Simulation summary

Crystal; Symmetry; Case; Functional; Remark; Result; measured
KNa₂VSe₄; I4̄2m; -; PET-MAD-S 1.6+D3(BJ) (machine-learned potential); -; E_f -1.13 eV per atom; -
CoNiZn₂; P4/mmm; -; PBEsol+DMFT; -; "maximum PM-phase persistent d-shell moment 0.797 μB; largest unscreened (instantaneous) d-shell local moment 1.492 μB; quasiparticle mass renormalisation 2.408"; -
Cd₅ZnS₄Se₂; Pmm2; -; WC; -; electron effective mass 0.10 m_0; -
BeAg₂GeS₄; I4̄; -; r2SCAN0+SOC; -; computed lowest direct band-gap energy E_dir 3.625 eV; -
MnPd₅; P6̄2m; -; GGA-PBEsol; not the ground state; "electronic DOS in a window of about ±0.2 eV centered on the Fermi energy 1.357 states/eV per atom; spin polarization near EF 21.16 %; G_Hill 52.70 GPa; polycrystalline Young's modulus (Hill) 144.3 GPa; elastic constant C11 254.2 GPa; elastic constant C12 162.9 GPa"; -
In₅ScN₆; P31m; -; GGA-PBEsol; -; average volume per atom 15.2 Å^3/atom; -
KTaF₆; Fm3̄m; on the lattice of RbTaF6; PBEsol+D3(BJ)-ATM; -; static dielectric constant κ 4.3; -
PtB; Pnma; on the lattice of NiB; WC; -; electronic DOS in a window of about ±0.2 eV centered on the Fermi energy 0.241 states/eV per atom; -
TaVSi2P2; P4mm; -; vdW-DF3-opt1; -; computed bandgap energy 0.00 eV; -
CaPtN; P4/mmm; -; r²SCAN; -; E_f -0.84 eV per atom; -
Bi₂Si₂O₇; C2/m; at 3 GPa; r²SCAN; -; "first-shell O bond distance (max.) 1.643 angstrom; volumetric change -3.235 %"; -
Sc₃Ag₂Al; P3̄m1; -; PET-OMAD-S (machine-learned potential); -; average volume per atom 19.3 Å^3/atom; -
Cs2KIrH6; Fm-3m; -; r²SCAN; -; E_f -0.44 eV per atom; -
VTa₄MoC₆; P3̄m1; -; r²SCAN; -; average volume per atom 10.7 Å^3/atom; -
LaIn₂BiTeS₃; Pm; -; PET-OMat-S (machine-learned potential); -; "shear sound speed (polycrystalline) 1.566 km/s; θD^el 165.8 K"; -
Mo4VRu; P4/mmm; -; GGA-PBEsol; -; "in-plane ρλ product 8.241 10⁻¹⁶ Ω m²; out-of-plane (c-axis) ρλ product 16.30 10⁻¹⁶ Ω m²; Poisson's ratio νH in the Hill approximation 0.327; longitudinal acoustic velocity (polycrystalline average) 6.372 km/s; shear sound speed (polycrystalline) 3.230 km/s; θD^el 440.4 K"; -
Co₃NiSi₈; Pm3̄m; +4.5% biaxial strain in the (110) plane; r²SCAN; -; average volume per atom 13.2 Å^3/atom; -
Ga₃AlPN₃; Pm; -; HSE; -; computed bandgap energy 0.74 eV; -
Ca₄BiTe₂Br; I4/mmm; -; r²SCAN; -; "orientationally averaged electronic relative permittivity εr,∞ 6.356; polarization-averaged long-wavelength refractive index 2.521"; -
YH₂S₂Cl; P2₁/m; -; AM05; -; E_f -1.30 eV per atom; -
CsO; Cmce; -; r²SCAN; -; average volume per atom 26.3 Å^3/atom; CsO (Immm): volume = 26.11 Å³/atom (diffraction)
La₂SbTe; P4/mmm; -; GGA-PBEsol; -; electrical resistivity at 300 K 22.3 micro-ohm cm; -
Mg₂ZrS₃O; Cm; -; GGA-PBEsol; -; "orientationally averaged electronic relative permittivity εr,∞ 5.299; polarization-averaged long-wavelength refractive index 2.302"; -
Ni5SiP; P4/mmm; -; GGA-PBEsol; -; "electronic DOS in a window of about ±0.2 eV centered on the Fermi energy 0.575 states/eV per atom; G_Hill 88.52 GPa; polycrystalline Young's modulus (Hill) 235.1 GPa; elastic constant C11 335.2 GPa; elastic constant C12 157.4 GPa; elastic constant C13 187.1 GPa"; -